Calculated properties

BP (110)–CoAl interface by r²SCAN with HSE06 band edges (remark: this method failed a lab check: a barrier's change between two contacts on one III–V crystal; this method failed a lab check: a barrier's change between two nitrides or other such compounds on Si or Ge) => electron barrier height 1.39 eV, hole barrier height 0.558 eV
HoTe (100)/ZnIn2Te4 (100) junction, coincidence cell 3 by r²SCAN+rVV10 (remark: this method failed a lab check: work of separation) => work of separation W_sep 0.463 J/m^2
P-3m1 Co2AlSi2(11-20) on P63/mmc Zn(0001), fit 2 by r²SCAN+rVV10 => work of separation W_sep 1.81 J/m^2, shortest interatomic distance across the interface 2.44 Å, ΔΦ (Co2AlSi2 relative to Zn) 0.795 eV
ZnIn2Se4 (100)/MgO (100) junction by r²SCAN+rVV10 => work of separation W_sep 0.187 J/m^2, shortest interatomic distance across the interface 2.95 Å, interface dipole potential step ΔV -0.0584 eV
K2PtCl4 (100)/K2PdCl4 (100) junction, coincidence cell 2 by r²SCAN+rVV10 with HSE06 band edges => valence band offset of K2PtCl4 with respect to K2PdCl4 0.841 eV, conduction band offset of K2PtCl4 with respect to K2PdCl4 0.863 eV
Ta3V deposited on a-ZrO2 by r2SCAN (remark: a learned potential made the glass) => work function Φ of the detached electrode 4.08 eV, W_sep (unrelaxed) 3.60 J/m^2
Tc3Y deposited on a-ZrO2 by r²SCAN with HSE06 band edges (remark: a learned potential made the glass; doubtful) => hole barrier height 4.22 eV
K2NiF4-type Ba2ZrO4 by r2SCAN => compression modulus 116 GPa
Dy (0001)/LaZn5 (0001) junction by r²SCAN+rVV10 => work of separation W_sep 2.87 J/m^2, shortest interatomic distance across the interface 2.84 Å, ΔΦ (Dy relative to LaZn5) -1.36 eV
NiSi (011)/CaH2 (100) contact by r²SCAN+rVV10 with HSE06 band edges (remark: this method failed a lab check: a barrier's change between two metals on one substrate) => electron barrier height 1.56 eV, hole barrier height 2.57 eV
As2Te3 (001)/KDyS2 (10-11) junction by r²SCAN+rVV10 with HSE06 band edges (remark: 4f levels left out) => valence band offset of As2Te3 with respect to KDyS2 1.26 eV, conduction band offset of As2Te3 with respect to KDyS2 -1.24 eV
vertical ZrS2/ZrSeS heterostructure of monolayers by HSE06 with r²SCAN's spin-orbit shift => calculated energy gap of ZrSeS 1.38 eV, calculated energy gap of ZrS2 1.98 eV
Ag2F (01-11)/cubic HfO2 (111) junction by r²SCAN+rVV10 => shortest interatomic distance across the interface 2.05 Å, interface dipole potential step ΔV -0.476 eV
HfSe2 (0001)/BaZnOS (010) junction by r²SCAN+rVV10 with HSE06 band edges => valence band offset of HfSe2 with respect to BaZnOS 0.427 eV, conduction band offset of HfSe2 with respect to BaZnOS -1.95 eV
GaP1−xSbx (x = 0.1875)/Al0.875Ga0.125As0.5P0.25Sb0.25 interface grown on GaAs(001) by HSE06 with spin–orbit coupling => conduction band offset of Al0.875Ga0.125As0.5P0.25Sb0.25 with respect to GaP0.8125Sb0.1875 -0.142 eV, valence band offset of GaP0.8125Sb0.1875 with respect to Al0.875Ga0.125As0.5P0.25Sb0.25 0.117 eV, calculated energy gap of GaP0.8125Sb0.1875 1.46 eV, calculated energy gap of Al0.875Ga0.125As0.5P0.25Sb0.25 1.44 eV
monoclinic Be2Si2AsP3 (space group C2) by r2SCAN => density 2.92 g/cm^3, E_hull (compound itself excluded from the hull) 4 meV per atom, cohesion energy 4.16 eV atom⁻¹
Nb2AlC (0001)/TiSi2 (001) [Fddd] junction by r²SCAN+rVV10 => work of separation W_sep 4.73 J/m^2, shortest interatomic distance across the interface 2.52 Å, ΔΦ (Nb2AlC relative to TiSi2) 1.08 eV
ThNi2 (10-10)/Cu (111) junction, coincidence cell 4 by r²SCAN+rVV10 => work of separation W_sep 3.45 J/m^2, shortest interatomic distance across the interface 2.30 Å, ΔΦ (ThNi2 relative to Cu) -0.595 eV
vertical MgAl2Se4/MoxW1−xTe2 (x = 0.75) heterostructure of monolayers by r²SCAN+rVV10 => binding energy between the layers 14.0 meV/Å^2, interlayer separation 3.80 Å, potential step due to the interface dipole -0.0670 eV
vertical LaOCl/MoSeTe heterostructure of monolayers by r²SCAN+rVV10 with HSE06 band edges (remark: this method failed a lab check: barrier for holes) => valence band offset of MoSeTe with respect to LaOCl 3.08 eV
WSe2 (0001)/SrGeTeO6 (0001) junction by r²SCAN+rVV10 => work of separation W_sep 0.319 J/m^2, shortest interatomic distance across the interface 3.13 Å, interface dipole potential step ΔV 0.429 eV
cubic GeTe (110)/Y3GaO6 (110) junction by r²SCAN+rVV10 with HSE06 band edges => valence band offset of GeTe with respect to Y3GaO6 3.75 eV, conduction band offset of GeTe with respect to Y3GaO6 -1.41 eV
Fm-3m Pt(111) on C2/m AlNbO4(20-1), fit 3 by r²SCAN+rVV10 with HSE06 band edges (remark: this method failed a lab check: a barrier's change between two metals on one substrate) => electron barrier height 2.82 eV, hole barrier height 2.29 eV
Ir (111)/LiCl (001) interface by r²SCAN+rVV10 with HSE06 band edges => electron barrier height 4.49 eV
Immm Na2PtO2(011) on P63/mmc MoTe2(0001) by r²SCAN+rVV10 with HSE06 band edges => valence band offset of Na2PtO2 with respect to MoTe2 0.133 eV, conduction band offset of Na2PtO2 with respect to MoTe2 2.11 eV
P-3m1 MgBr2(0001) on F-43m GaP(111)A, fit 2 by r²SCAN+rVV10 with HSE06 band edges => valence band offset of MgBr2 with respect to GaP -3.46 eV, conduction band offset of MgBr2 with respect to GaP -0.210 eV
Co2FeAl (111)/TlInS2 (0001) junction by r²SCAN+rVV10 (remark: this method failed a lab check: work of separation) => work of separation W_sep 1.36 J/m^2
Al4C3 (0001)/NiPS3 (001) junction by r²SCAN+rVV10 with HSE06 band edges => valence band offset of Al4C3 with respect to NiPS3 1.51 eV, conduction band offset of Al4C3 with respect to NiPS3 0.656 eV
ML WS2 contacted by TiN (100) by r²SCAN+rVV10 => W_ad (unrelaxed) 0.620 J/m^2, interface distance d 2.99 Å, WF of the contact 2.89 eV, sheet-induced vacuum level shift 1.09 eV
gallium monoarsenide by HSE06 => calculated bandgap 1.4 eV; vs experimental value: band gap 1.42 eV (zincblende, 300 K, spectroscopic ellipsometry)
Bi (01-12)/P (010) junction by r²SCAN+rVV10 => shortest interatomic distance across the interface 3.45 Å, interface dipole potential step ΔV -0.404 eV
AlSb/HgxZn1−xTe (x = 0.5) interface grown on AlSb(110) by HSE06 with spin–orbit coupling => valence band offset of AlSb with respect to Hg0.5Zn0.5Te -0.0803 eV, calculated energy gap of AlSb 1.54 eV, calculated energy gap of Hg0.5Zn0.5Te 0.714 eV